DFT results

PET-MAD-S 1.6 (machine-learned potential) gives B4C3 [R-3m, #166] a mean atomic volume of 6.5 Å^3/atom.
RPBE+D3 gives CdCuO2 [P3m1, #156] a magnetic moment per atom of 0.17 μB/atom.
HSE06 predicts that ScBiO3 [R3c] has a calculated band-gap energy of 4.22 eV.
MACE-MPA-0 (machine-learned potential) predicts that Rb2CoSe2 [Ibam, #72] (remark: not the ground state) has a ΔH_f of -0.72 eV/atom.
Measurements on unstrained Sr2ZnN2 (I4/mmm) find a volume of 19.24 Å³/atom (diffraction). optB88-vdW predicts that Sr2ZnN2 [I4/mmm] (+2% biaxial strain in the (001) plane) has a mean atomic volume of 19.7 Å^3/atom.
PBEsol gives HfMn3Fe3SiGe5 [P2, #3] (+1.6% biaxial (100) strain at constant perpendicular cell length) a magnetic moment per atom of 0.77 μB/atom.
r2SCAN predicts that Zn4TeSSe2 [P3m1, #156] (under biaxial strain of +1% in the (0001) plane) has a mean atomic volume of 23.7 Å^3/atom.
Measurements on BN (hexagonal (layered), P63/mmc) find a smallest direct gap of 6.42 eV (film, 300 K, photocurrent excitation spectroscopy). GW (G0W0 from PBE) predicts that BN [Fmm2, #42] (under biaxial strain of +4.5% in the (010) plane) has a calculated direct band gap of 5.740 eV.
LDA gives AlB3As4 [Pmm2, #25] a mean atomic volume of 19.1 Å^3/atom.
In the lab, Ti3Hg (Pm-3m) shows a volume of 18.07 Å³/atom (diffraction). PBE predicts that Ti3Hg [Pm-3m, #221] has a mean atomic volume of 17.8 Å^3/atom.
LAK predicts that SnGe [Imm2, #44] ([010] axis strained uniaxially by +2.4%) has an average DOS within approximately ±0.2 eV of the Fermi level of 0.034 states/eV per atom.
r2SCANh gives Pb3Hf2S7 [I4/mmm, #139] a calculated band-gap energy of 1.43 eV.
PBE predicts that CsLiCoF4 [P4/mmm, #123] (remark: not the ground state) has a ΔH_f of -2.23 eV/atom.
Experimentally, unstrained CuInO2 (3-layer polytype, R-3m) has a highest zone-centre phonon of 678 cm⁻¹ (powder, Raman). vdW-DF-cx gives 2H-CuInO2 [P63/mmc, #194] (sheared by +1.2% between the [11-20] and [0001] axes) (remark: without LO-TO splitting) a highest Γ-point phonon frequency of 694 1/cm.
SevenNet-0 (machine-learned potential) predicts that ScLuO3 [P3m1, #156] has a mean atomic volume of 12.0 Å^3/atom.
WC gives Co3NiB2 [Fmm2, #42] a magnetic moment per atom of 0.43 μB/atom.